* Ba<sub>2</sub>CoIr<sub>3</sub>As<sub>4</sub> (#21): DFT-HSE06 near-Fermi-level density of states (DOS, window half-width ≈ 0.4 eV) 0.365 states/eV per atom, spin polarization around the Fermi energy 10.61 %, maximum local spin moment 1.620 μB, mixing enthalpy with respect to I4/mmm BaIr<sub>2</sub>As<sub>2</sub> and I4/mmm BaCo<sub>2</sub>As<sub>2</sub> -43.28 meV per atom
* La<sub>2</sub>NiZnB (#123): HSEsol+SOC near-Fermi-level density of states (DOS, window half-width ≈ 0.4 eV) 0.618 states/eV per atom
* Ga<sub>2</sub>Al<sub>4</sub>N<sub>3</sub>As<sub>3</sub> (#8), +1.6% axial strain in the [100] direction: DFT-r2SCAN near-Fermi-level density of states (DOS, window half-width ≈ 0.4 eV) 0.054 states/eV per atom
* Si<sub>2</sub>GeC (#115): DFT-HSE06 near-Fermi-level density of states (DOS, window half-width ≈ 0.4 eV) 0.098 states/eV per atom
* PdIn (#166): MS-B86bl near-Fermi-level density of states (DOS, window half-width ≈ 0.4 eV) 0.339 states/eV per atom
* LiO3 (Imm2): MS0 near-Fermi-level density of states (DOS, window half-width ≈ 0.4 eV) 0.213 states/eV per atom
* Cu<sub>4</sub>SnPbTe<sub>6</sub> (#8): DFT-r2SCAN near-Fermi-level density of states (DOS, window half-width ≈ 0.4 eV) 0.351 states/eV per atom
* La<sub>5</sub>YCl<sub>6</sub> (#8): r²SCAN+D3(BJ) near-Fermi-level density of states (DOS, window half-width ≈ 0.4 eV) 0.697 states/eV per atom, frequency of the highest optical mode at Γ in the computed cell 250.9 cm-1
* 1T-niobium ditelluride (#164): r²SCAN+D3(BJ) near-Fermi-level density of states (DOS, window half-width ≈ 0.4 eV) 0.565 states/eV per atom, frequency of the highest optical mode at Γ in the computed cell 263.9 cm-1
* YMoO<sub>3</sub> (#62): DFT (LDA) (remark: not the ground state) near-Fermi-level density of states (DOS, window half-width ≈ 0.4 eV) 0.637 states/eV per atom, spin polarization around the Fermi energy 13.31 %, maximum local spin moment 0.937 μB
* Sn<sub>5</sub>Ge<sub>4</sub>C<sub>3</sub> (#8): DFT (LDA) (remark: doubtful) near-Fermi-level density of states (DOS, window half-width ≈ 0.4 eV) 0.281 states/eV per atom
* Ti<sub>8</sub>Fe<sub>2</sub>ZnCd (#139), -0.75% axial strain in the [001] direction: DFT-PBEsol near-Fermi-level density of states (DOS, window half-width ≈ 0.4 eV) 0.809 states/eV per atom, strain energy E<sub>s</sub> 0.237 meV per atom, uniaxial stress σ (positive in tension) -0.790 GPa
* ordered WSi<sub>0.25</sub>Ge<sub>1.75</sub> (#44): vdW-DF3-opt1 near-Fermi-level density of states (DOS, window half-width ≈ 0.4 eV) 0.258 states/eV per atom, mixing enthalpy with respect to I4/mmm WSi<sub>2</sub> and I4/mmm WGe<sub>2</sub> 7.932 meV per atom
* Bi<sub>4</sub>Se<sub>3</sub> (#166), in the unit cell of Sb<sub>4</sub>Se<sub>3</sub>: r²SCAN+D4 near-Fermi-level density of states (DOS, window half-width ≈ 0.4 eV) 0.150 states/eV per atom
* HfTa<sub>2</sub>V<sub>3</sub>C<sub>6</sub> (#123): r²SCAN+D3(BJ)-ATM near-Fermi-level density of states (DOS, window half-width ≈ 0.4 eV) 0.478 states/eV per atom
* LaSi2Sb (P4/mmm): DFT-r2SCAN (remark: doubtful) near-Fermi-level density of states (DOS, window half-width ≈ 0.4 eV) 0.533 states/eV per atom
* TaWV2S8 (Pmm2), +2.4% biaxial strain in the (010) plane: r²SCAN+D3(BJ) near-Fermi-level density of states (DOS, window half-width ≈ 0.4 eV) 0.282 states/eV per atom, spin polarization around the Fermi energy -29.28 %, maximum local spin moment 1.335 μB, strain energy E<sub>s</sub> 15.79 meV per atom, mean in-plane stress σ<sub>∥</sub> (positive = tensile) 5.595 GPa
* MoW2Mn6Pt3 (C2/m): DFT-r2SCAN (remark: doubtful) near-Fermi-level density of states (DOS, window half-width ≈ 0.4 eV) 0.642 states/eV per atom, spin polarization around the Fermi energy -41.77 %, maximum local spin moment 2.758 μB
* rock salt scandium phosphide: DFT-PBEsol near-Fermi-level density of states (DOS, window half-width ≈ 0.4 eV) 0.142 states/eV per atom, polycrystalline shear modulus in the Voigt-Reuss-Hill approximation 66.40 GPa, VRH Young's modulus 164.4 GPa, C11 239.9 GPa, C12 36.87 GPa, C44 49.66 GPa
* TiMo<sub>2</sub>Zr<sub>6</sub>N<sub>3</sub> (#12): DFT (LDA) near-Fermi-level density of states (DOS, window half-width ≈ 0.4 eV) 0.704 states/eV per atom
* ordered Zr<sub>0.5</sub>Ti<sub>0.5</sub>N (#174): DFT-r2SCAN near-Fermi-level density of states (DOS, window half-width ≈ 0.4 eV) 0.564 states/eV per atom
* Co<sub>4</sub>NiPtGa<sub>6</sub> (#139): MVS near-Fermi-level density of states (DOS, window half-width ≈ 0.4 eV) 0.423 states/eV per atom
* Ni<sub>3</sub>AuIn<sub>8</sub> (#221): rSCAN near-Fermi-level density of states (DOS, window half-width ≈ 0.4 eV) 0.419 states/eV per atom
* Ti<sub>3</sub>ReNi<sub>2</sub> (#123): DFT-r2SCAN near-Fermi-level density of states (DOS, window half-width ≈ 0.4 eV) 0.934 states/eV per atom, frequency of the highest optical mode at Γ in the computed cell 310.3 cm-1
* La3Y3Zn3Mg2Al (Imm2): r²SCAN+SOC near-Fermi-level density of states (DOS, window half-width ≈ 0.4 eV) 0.865 states/eV per atom
* Zn<sub>4</sub>OTe<sub>2</sub>S (#111): MS2 near-Fermi-level density of states (DOS, window half-width ≈ 0.4 eV) 0.134 states/eV per atom
* Hf2Zr4Ga3O3 (P1): DFT-PBEsol near-Fermi-level density of states (DOS, window half-width ≈ 0.4 eV) 0.597 states/eV per atom, polycrystalline shear modulus in the Voigt-Reuss-Hill approximation 49.24 GPa, VRH Young's modulus 133.4 GPa, frequency of the highest optical mode at Γ in the computed cell 461.2 cm-1, mixing enthalpy with respect to R3m Hf<sub>2</sub>GaO and R3m Zr<sub>2</sub>GaO -0.811 meV per atom, Voigt-Reuss-Hill Poisson ratio ν<sub>VRH</sub> 0.355
* LiMg<sub>2</sub>Hf<sub>3</sub>Ir<sub>6</sub> (#71): r²SCAN+rVV10 near-Fermi-level density of states (DOS, window half-width ≈ 0.4 eV) 0.280 states/eV per atom
* güggenite (MgCu<sub>2</sub>O<sub>3</sub>): DFT-PBEsol near-Fermi-level density of states (DOS, window half-width ≈ 0.4 eV) 0.353 states/eV per atom
* InBY<sub>4</sub>Sb<sub>6</sub> (#8): DFT-r2SCAN near-Fermi-level density of states (DOS, window half-width ≈ 0.4 eV) 0.185 states/eV per atom
* WAlSe<sub>4</sub> (#65): DFT-PBEsol near-Fermi-level density of states (DOS, window half-width ≈ 0.4 eV) 0.619 states/eV per atom, frequency of the highest optical mode at Γ in the computed cell 351.8 cm-1
* Fe<sub>2</sub>AlB<sub>2</sub> MAB phase: TPSS near-Fermi-level density of states (DOS, window half-width ≈ 0.4 eV) 0.351 states/eV per atom, spin polarization around the Fermi energy -3.33 %, maximum local spin moment 1.406 μB [observed: ordered moment = 1.22 μB (for Fe, 5 K, SQUID saturation magnetization per Fe atom)]